First-principles data

PBEsol gives coesite (O2Si) [C2/c] a cell volume per atom of 11.6 Å3/atom. Measurements on it find a volume of 11.39 Å³/atom (diffraction).
PW91 predicts that MnTe [P63/mmc] has a net magnetization of 0.00 Bohr magnetons per atom.
PBEsol gives Cr2Si2Th [I4/mmm] a net magnetization of 0.00 Bohr magnetons per atom.
PBE+D3(BJ) gives Ba3Ca2Bi3 [P-4m2] a calculated electronic band gap of 0.00 eV.
PBE gives PbSeSnTe [P4/mmm] a cell volume per atom of 31.6 Å3/atom.
r2SCAN+rVV10 predicts that MoReS4 [P-3m1] (under 4 GPa pressure) has a calculated electronic band gap of 0.00 eV.
PW91 predicts that AgGeN [P63mc] (remark: doubtful) has an electronic DOS in a window of about ±0.2 eV centered on the Fermi energy of 0.046 states/eV per atom.
PBEsol gives ordered SnS0.75Se0.25 [R-3m] an E_f of -0.45 eV per atom.
PET-OMat-S (machine-learned potential) predicts that B2Fe2MnNi [Fmm2] has a G_VRH of 121.2 GPa and an E_Hill of 308.0 GPa.
PBE gives O4ScTa [P-4m2] a directionally averaged hole effective mass (harmonic mean) of 1.306 m0.
SevenNet-0 (machine-learned potential) predicts that BiFeS3 [R3m] has a cell volume per atom of 19.1 Å3/atom.
PBE+D3(BJ) predicts that Ag3In4 [I4/mmm] (-3% isotropic strain within the (001) plane) has an electronic DOS in a window of about ±0.2 eV centered on the Fermi energy of 0.320 states/eV per atom.
PBEsol predicts that hexagonal SZn (remark: without LO-TO splitting) has a highest phonon wavenumber at q = 0 (without LO–TO splitting) of 336 cm-1. In the lab, SZn (F-43m) shows a highest zone-centre phonon of 277 cm⁻¹ (Raman scattering at room temperature).
CHGNet 0.3.0 (machine-learned potential) gives Ta [Im-3m] a cell volume per atom of 18.4 Å3/atom. As measured, Ta (Im-3m) has a volume of 18.06 Å³/atom (diffraction).
LDA predicts that In2LaO6Y [P3m1] (under 9 GPa pressure) has a directionally averaged hole effective mass (harmonic mean) of 4.022 m0.
PBEsol predicts that α-quartz BeF2 [P3121] has a mean clamped-ion dielectric constant of 1.783, a directionally averaged long-wavelength refractive index of 1.335 and a signed birefringence (nε − nω) of 0.003. When BeF2 (amorphous, glass) is measured, the refractive index is 1.27 (at 589 nm).
PBEsol gives AlAuSSe [Pmn21] an electronic DOS in a window of about ±0.2 eV centered on the Fermi energy of 0.193 states/eV per atom.
PBEsol predicts that ordered Sc0.75Al0.25N [I4/mmm] (+1% isotropic strain within the (001) plane) has a calculated electronic band gap of 0.26 eV.
GFN1-xTB (tight binding) gives 51R-SiC [R3m] (+1.5% biaxial strain in the (0001) plane) a calculated electronic band gap of 2.23 eV. Measurements on unstrained SiC (4H, P63mc) find a band gap of 3.2 eV (scanning tunnelling spectroscopy).
PBE predicts that BiCa2NbO6 [P4/mmm] (remark: doubtful) has an electronic DOS in a window of about ±0.2 eV centered on the Fermi energy of 0.144 states/eV per atom.
PBE predicts that Al3AsNP [P3m1] (-0.75% strain applied along the [0001] axis) has an average strain perpendicular to the loading direction of 0.230 %.
PBE predicts that L12 In3Sc has a calculated density of 6.917 g cm⁻³, an avg. NN distance rNN of 3.209 Å, a cell length a of 4.538 Å and an avg. NN distance at the In site (12 neighbors) of 3.209 Å. In experiments on it, a = 4.477 Å (Cu3Au type).
PET-MAD-S 1.6 (machine-learned potential) predicts that Cu3TaTe4 [P-43m] has a cell volume per atom of 26.5 Å3/atom.
PBEsol predicts that PtSbSr [P-6m2] (+0.75% isotropic strain within the (0001) plane) has a cell volume per atom of 26.2 Å3/atom.